DFT results

Compound & Space group & Case & Theory & Remark & Result & lab value \\
\hline
CdZn2SeTe2 & P3m1 & uniaxial [11-20] strain of +0.75% & DFT-HSE06 & - & theoretical smallest valence-to-conduction band gap at the same k-point 1.007 eV; strain energy per atom -0.210 meV atom⁻¹; applied uniaxial stress (σ > 0 for tension) 0.406 GPa & - \\
MnPt3Pd & Imm2 & - & DFT-HSE06 & not the ground state & net spin moment 1.17 μ_B/atom & - \\
CsSe3Cl & R3m & - & AM05 & - & E_f -0.49 eV per atom & - \\
NaAlSiO4 & I-4 & I-4 configuration, 100% heteroatomic pairs & HSE06+BSE & - & lowest direct exciton binding energy 1.175 eV; index of refraction n at a wavelength of 589 nm accounting for electron-hole attraction 1.586 & NaAlSiO4 (nepheline, P63): refractive index 1.542 (at 589 nm) \\
MgNiPt3S5O3 & Cm & - & DFT-r2SCAN & - & mean first-shell distance ⟨R⟩ for the Mg site 1.977 angstrom & - \\
Sc4TaCd5 & P4/mmm & - & DFT-PBEsol & - & C33 101.3 GPa; C44 71.26 GPa; Voigt-Reuss-Hill Poisson ratio ν_VRH 0.345 & - \\
Cu2MgSnSTe3 & Cm & lattice parameters set to Cu2CdSnSTe3 values & DFT-r2SCAN & - & theoretical energy gap 0.36 eV & - \\
ZrCuAl & Imma & lattice parameters set to TiCuAl values & DFT-HSE06 & - & net spin moment 0.36 μ_B/atom & - \\
beta-PbO2 & P42/mnm & +2% biaxial strain in the (001) plane & WC & - & mean atomic volume 14.4 Å³ per atom & unstrained PbO2 (P42/mnm): volume 13.87 Å³/atom (diffraction) \\
NbAs & Cmcm & - & r²SCAN+SOC & - & mean atomic volume 17.2 Å³ per atom & NbAs (I41md): volume 17.39 Å³/atom (diffraction) \\
La2ZnPtO6 & R-3 & - & MACE-MPA-0 (machine-learned potential) & without LO-TO splitting & highest Γ-point phonon frequency 591 cm^-1 & - \\
Rh & R-3m & at a pressure of 4.5 GPa & DFT-r2SCAN & - & a-axis length 2.680 angstrom; c-axis length 19.67 angstrom; calculated density 12.57 g/cc; average distance from each atom to its closest neighbor 2.668 angstrom; shortest center-to-vertex distance in the Rh coordination polyhedron 2.668 angstrom; distance from Rh to its farthest first-shell neighbor 2.696 angstrom & Rh (Fm-3m) at ambient pressure: density 12.42 g/cm³ (293 K, X-ray) \\
La4PtO8 & Cmmm & at a pressure of 3 GPa & DFT-r2SCAN & - & m_e* 0.58 m0 & - \\
Ni2AuIn2 & P3m1 & at a pressure of 8 GPa & DFT-HSE06 & - & mean atomic volume 15.9 Å³ per atom & - \\
ordered Cs2CaCl2I0.5Br1.5 & Amm2 & - & MGGAC & - & theoretical energy gap 5.93 eV & - \\
YSc2GaC & P4/mmm & - & DFT-PBEsol & - & E_f -0.63 eV per atom & - \\
C12H8O2S & C2/c & at a pressure of 1.5 GPa & rVV10 & - & m_e* 3.08 m0 & - \\
AlSiO3 & P-31m & under biaxial strain of +1.5% in the (0001) plane & QSGW & - & theoretical smallest valence-to-conduction band gap at the same k-point 9.159 eV & - \\
BeHg3S4 & P-43m & - & DFT (LDA) & - & directionally averaged hole effective mass (harmonic mean) 0.830 m0 & - \\
PbSnZnTe3 & Imm2 & - & DFT-PBEsol & - & mean density of states in a window of roughly ±0.2 eV centred on E_F 0.223 states/eV per atom & - \\
MoPtPdCu & F-43m & - & DFT-r2SCAN & - & mean atomic volume 14.6 Å³ per atom & - \\
ordered IrRhZnAl0.75Ga0.25 & P-42m & - & DFT-HSE06 & - & E_f -0.84 eV per atom & - \\
In5GaP6 & P3m1 & under biaxial strain of -2% in the (0001) plane & HSE06@PBE & - & theoretical energy gap 1.29 eV & - \\
LiMnAs & P4/nmm & (100) plane strained biaxially by +1%, remaining dimensions unchanged & DFT (LDA) & - & highest spin moment of any atom 3.562 μ_B & unstrained LiMnAs (tetragonal, antiferromagnetic, P4/nmm): ordered moment 3.72 μB (for Mn, 1.6 K, neutron powder diffraction) \\
MnCuCoAl & F-43m & - & DFT-r2SCAN & - & C12 113.9 GPa; C44 129.6 GPa; highest spin moment of any atom 3.666 μ_B; Voigt-Reuss-Hill Poisson ratio ν_VRH 0.270; speed of sound (longitudinal, polycrystalline) 5.823 km s⁻¹; transverse acoustic velocity v_T in polycrystalline form 3.267 km s⁻¹ & - \\
CsCuF4 & P4/mmm & - & MS-PBEl & - & mean density of states in a window of roughly ±0.2 eV centred on E_F 0.230 states/eV per atom & - \\
WRhPd6 & P4/mmm & - & MS-PBEl & - & mean density of states in a window of roughly ±0.4 eV centred on E_F 1.037 states/eV per atom & - \\
FeC4O4 & Ibam & uniaxial ε_[100] = +2%, ε_⊥ = 0 & r²SCAN0 & - & theoretical smallest valence-to-conduction band gap at the same k-point 4.243 eV & - \\
27H-SiC & - & under biaxial strain of +1% in the (0001) plane & r²SCAN+D3(BJ)-ATM & - & strain energy per atom 3.963 meV atom⁻¹; average of the two in-plane principal stresses (tension taken as positive) 6.070 GPa & - \\
Ga7N3As4 & R3m & - & TASK & - & theoretical energy gap 0.00 eV & - \\
TiIrCu4 & F-43m & under biaxial strain of -1.2% in the (001) plane & DFT (LDA) & - & mean density of states in a window of roughly ±0.2 eV centred on E_F 0.736 states/eV per atom; strain energy per atom 4.291 meV atom⁻¹; average of the two in-plane principal stresses (tension taken as positive) -4.955 GPa & - \\
Sr8NbRuO12 & R-3 & - & MACE-MPA-0 (machine-learned potential) & - & E_f -2.69 eV per atom & - \\